DFT results

ZrRhNiIn (space group F-43m, no. 216), Ga substitutional on In, 1 in 8 by DFT-r2SCAN → length of lattice vector a 6.369 Å, average nearest-neighbor distance at the 8-coordinate dopant site 2.670 Å, ΔV<sub>atom</sub>/V<sub>atom</sub> -1.054 %
TiAl<sub>12</sub> (space group Im-3, no. 204) by DFT-r2SCAN → length of lattice vector a 7.598 Å, density 2.813 g/cc, mean nearest-neighbour distance 2.739 Å, minimum atomic pair distance r<sub>min</sub> 2.739 Å
SrCaCu<sub>2</sub>F<sub>8</sub> (space group I-4, no. 82) by DFT-r2SCAN → length of lattice vector a 5.539 Å, lattice parameter c 10.55 Å
Ti<sub>5</sub>IrGa<sub>2</sub> (space group I4/mmm, no. 139), Al substitutional on Ga, 12.5% Al by DFT-r2SCAN → length of lattice vector a 4.540 Å, lattice parameter c 12.04 Å, average nearest-neighbor distance at the 14-coordinate dopant site 2.922 Å, ΔV<sub>atom</sub>/V<sub>atom</sub> 0.243 %
Sr<sub>2</sub>ZnAl<sub>3</sub> (space group Cm, no. 8), La substitutional on Sr (site 2 of 2), 1 in 8 by DFT-r2SCAN → length of lattice vector a 11.09 Å, length of lattice vector b 4.716 Å, lattice parameter c 7.863 Å, average nearest-neighbor distance at the 16-coordinate dopant site 3.521 Å, ΔV<sub>atom</sub>/V<sub>atom</sub> -0.901 %
Ga2SSe2 (space group Cm) by DFT-r2SCAN → length of lattice vector a 12.72 Å, length of lattice vector b 3.780 Å, lattice parameter c 5.530 Å
Sn<sub>2</sub>Ge<sub>9</sub>Si (space group P3m1, no. 156), Sb substitutional on Ge (site 7 of 9), 1 in 36 by DFT-r2SCAN → length of lattice vector a 4.140 Å, lattice parameter c 20.21 Å, average nearest-neighbor distance at the 4-coordinate dopant site 2.669 Å, ΔV<sub>atom</sub>/V<sub>atom</sub> 1.652 %
ferroelectric LiTaO<sub>3</sub>, Cu substitutional on Li, 1 in 14 by DFT-r2SCAN → length of lattice vector a 5.145 Å, lattice parameter c 13.82 Å, average nearest-neighbor distance at the 6-coordinate dopant site 2.396 Å, ΔV<sub>atom</sub>/V<sub>atom</sub> 0.456 %
NaPb<sub>2</sub>O<sub>6</sub>I (space group P2<sub>1</sub>/c, no. 14), S substitutional on O (site 3 of 3), 1 in 24 by DFT-HSE06 → length of lattice vector a 6.012 Å, length of lattice vector b 5.933 Å, lattice parameter c 10.28 Å, average distance from the dopant atom to the nearest neighboring atom 2.352 Å, ΔV<sub>atom</sub>/V<sub>atom</sub> 3.112 %
cubic perovskite BaZrO<sub>3</sub> by DFT-HSE06 → length of lattice vector a 4.194 Å; vs expt.: a = 4.19 Å
Zr<sub>2</sub>TaNbN<sub>4</sub> (space group P3m1, no. 156) by DFT-r2SCAN → length of lattice vector a 3.064 Å, lattice parameter c 11.12 Å
Fe<sub>3</sub>Co<sub>7</sub> (space group P-6m2, no. 187), Zn substitutional on Co (site 1 of 4), 14.3% Zn by DFT-PBEsol → length of lattice vector a 2.467 Å, lattice parameter c 20.29 Å, average nearest-neighbor distance at the 12-coordinate dopant site 2.523 Å, ΔV<sub>atom</sub>/V<sub>atom</sub> 4.787 %
Mg2Zn3SSe4 (space group R3m), Ag substituting for Mg (site 2 of 2), 1 in 8 by DFT-r2SCAN → length of lattice vector a 4.020 Å, lattice parameter c 50.20 Å, average nearest-neighbor distance at the 4-coordinate dopant site 2.601 Å, ΔV<sub>atom</sub>/V<sub>atom</sub> -0.001 %
KH<sub>2</sub>PO<sub>4</sub> (space group Fdd2, no. 43) by DFT-HSE06 → length of lattice vector a 10.63 Å, length of lattice vector b 10.74 Å, lattice parameter c 7.025 Å; vs expt.: a = 10.44, b = 10.53, c = 6.9 Å (diffraction, on the paper's own axes)
In<sub>2</sub>Ga<sub>2</sub>NAs<sub>3</sub> (space group Pmm2, no. 25) by DFT-r2SCAN → length of lattice vector a 3.980 Å, length of lattice vector b 7.942 Å, lattice parameter c 5.557 Å, density 5.747 g/cc, mean nearest-neighbour distance 2.287 Å, average Ga nearest-neighbor distance 1.997 Å
trirutile-type MgBi<sub>2</sub>O<sub>6</sub>, In substitutional on Mg, 12.5% In by DFT-r2SCAN → length of lattice vector a 4.859 Å, lattice parameter c 9.826 Å, average nearest-neighbor distance at the 6-coordinate dopant site 2.142 Å, ΔV<sub>atom</sub>/V<sub>atom</sub> 1.349 %
Rb<sub>2</sub>LiAlH<sub>6</sub> (space group P-3m1, no. 164) by DFT-HSE06 → length of lattice vector a 5.896 Å, lattice parameter c 4.876 Å
MoSi<sub>2</sub>O<sub>6</sub> (space group C2/c, no. 15) by DFT-HSE06 → length of lattice vector a 9.833 Å, length of lattice vector b 8.497 Å, lattice parameter c 5.122 Å, density 4.068 g/cc, mean nearest-neighbour distance 1.648 Å, lattice angle β of the conventional cell 108.8 °
PdSe<sub>2</sub> (space group P2<sub>1</sub>/c, no. 14), Pt substitutional on Pd, 1 in 12 by rVV10 → length of lattice vector a 4.256 Å, length of lattice vector b 5.866 Å, lattice parameter c 6.013 Å, average nearest-neighbor distance at the 4-coordinate dopant site 2.495 Å, ΔV<sub>atom</sub>/V<sub>atom</sub> 0.296 %
ScHfTe<sub>4</sub> (space group P2/m, no. 10), Ti substitutional on Hf, 1 in 4 by r²SCAN+D3(BJ) → length of lattice vector a 6.621 Å, length of lattice vector b 3.946 Å, lattice parameter c 6.865 Å, average nearest-neighbor distance at the 6-coordinate dopant site 2.784 Å, ΔV<sub>atom</sub>/V<sub>atom</sub> -1.397 %
Cu<sub>2</sub>ZnSiTe<sub>4</sub> (space group P1, no. 1) by DFT-HSE06 → length of lattice vector a 7.326 Å, length of lattice vector b 7.329 Å, lattice parameter c 8.506 Å, density 5.624 g/cc, mean nearest-neighbour distance 2.560 Å, mean Te–neighbor distance (4 nearest neighbors) 2.599 Å; vs expt.: Cu2ZnSiTe4 (tetragonal): density 5.795 g/cm³ (from X-ray cell)
HgI<sub>2</sub>, In substitutional on Hg in a sheet, 1 in 8 by DFT-r2SCAN → length of lattice vector a 9.039 Å, thickness t measured between outermost atomic centres 6.714 Å, average nearest-neighbor distance at the 4-coordinate dopant site 2.948 Å, per-atom area change ΔA/A<sub>0</sub> 2.244 %
In<sub>5</sub>P<sub>3</sub>As<sub>2</sub> (space group C2/m, no. 12), Ge substitutional on P (site 2 of 2), 1 in 9 by DFT-PBEsol → length of lattice vector a 6.748 Å, length of lattice vector b 3.912 Å, lattice parameter c 16.39 Å, average nearest-neighbor distance at the 6-coordinate dopant site 2.846 Å, ΔV<sub>atom</sub>/V<sub>atom</sub> 0.876 %
AcZnAsO (space group P4/nmm, no. 129) by DFT-HSE06 → length of lattice vector a 4.183 Å, lattice parameter c 9.336 Å, density 7.794 g/cc, mean nearest-neighbour distance 2.518 Å, minimum atomic pair distance r<sub>min</sub> 2.454 Å